Calculated properties

formula, space group, case, method, remark, result, experiment
Rb2MgCl2Br2, I4/mmm, "neutral Mg vacancy, 35-atom cell", r²SCAN, -, calculated widest gap near the Fermi level 5.212 eV; calculated gap between filled and empty levels 0.000 eV, -
HfSn4Se10, P-3m1, "Te-on-Se substitution (site 3 of 5), 1 out of 30", DD-RSH-CAM, -, calculated widest gap near the Fermi level 1.247 eV; calculated gap between filled and empty levels 1.247 eV, -
W3MoSeTe7, P3m1, -, HSE06, -, calculated widest gap near the Fermi level 1.022 eV; calculated gap between filled and empty levels 1.022 eV, -
copper(I) chromite (CuCrO2), C2/m, "neutral H interstitial defect, cell size N_atoms = 32", r²SCAN-L, -, calculated widest gap near the Fermi level 0.546 eV; calculated gap between filled and empty levels 0.323 eV, undoped CuCrO2 (R-3m): band gap 3.2 eV
Cs3H2Br, P-3m1, "neutral H interstitial, 24-atom cell", HSE06, -, calculated widest gap near the Fermi level 2.520 eV; calculated gap between filled and empty levels 1.006 eV; net spin moment of the cell 1 μB; largest spin moment on one atom 0.015 μB, -
delafossite ScCuO2, R-3m, "Ga-on-Sc substitution, 1 out of 7", HISS, "doubtful: the k-points may have missed a band edge, or a crossing of bands", calculated widest gap near the Fermi level 4.335 eV; calculated gap between filled and empty levels 4.335 eV, "undoped ScCuO2 (3-layer polytype, R-3m): optical gap 3.88 eV (powder, UV-vis absorption spectra)"
plattnerite (plumbic oxide), -, "Rh-on-Pb substitution, 1 out of 8", HISS, -, calculated widest gap near the Fermi level 0.825 eV; calculated gap between filled and empty levels 0.825 eV; largest spin moment on one atom 0.722 μB, "undoped PbO2 (β, P42/mnm): optical gap 1.7 eV"
Ba2SH2, P-3m1, "Se-on-S substitution, 1 out of 6", r²SCAN, -, calculated widest gap near the Fermi level 2.409 eV; calculated gap between filled and empty levels 2.409 eV, -
WMoS2Se2, Pmm2, "I substituting for S (next to 1 Mo and 2 W), 1 in 8", r²SCAN, -, calculated widest gap near the Fermi level 0.588 eV; calculated gap between filled and empty levels 0.000 eV, "WMoS2Se2 (alloy, P63/mmc): optical gap 1.74 eV (nanostructure, UV-Vis absorbance)"
SnGe3O8, Pmmm, "F-on-O substitution (site 3 of 4), 1 out of 32", r²SCAN+rVV10, -, calculated widest gap near the Fermi level 1.707 eV; calculated gap between filled and empty levels 0.000 eV, -
CaV2O5, P2_1/m, "Ba-on-Ca substitution, 1 out of 4", HSE06, doubtful, calculated widest gap near the Fermi level 3.318 eV, -
Cd3ZnSe2Te2, Pmm2, "neutral missing Cd atom (site 3 of 3), cell size N_atoms = 32", HSE06, -, calculated widest gap near the Fermi level 1.436 eV; calculated gap between filled and empty levels 1.436 eV, -
rhombohedral perovskite potassium metaniobate, -, "Br-on-O substitution, 1 out of 21", HSE06, doubtful: the cell isn't fully relaxed, calculated widest gap near the Fermi level 2.854 eV; calculated gap between filled and empty levels 0.000 eV, -
CrN2, P-6m2, -, HSE06, -, calculated widest gap near the Fermi level 0.473 eV; calculated gap between filled and empty levels 0.473 eV, -
Mg2GeO4, Fd-3m, "Bi substituting for Ge, 1 in 8", PBE0-1/3, doubtful, calculated widest gap near the Fermi level 2.815 eV, "Mg2GeO4 (spinel, Fd-3m): optical gap 5.1 eV (film, spectroscopic ellipsometry)"
cubic perovskite caesium cadmium fluoride, -, "Mg-on-Cd substitution, 1 out of 7", HSE06, -, calculated widest gap near the Fermi level 5.693 eV; calculated gap between filled and empty levels 5.693 eV, -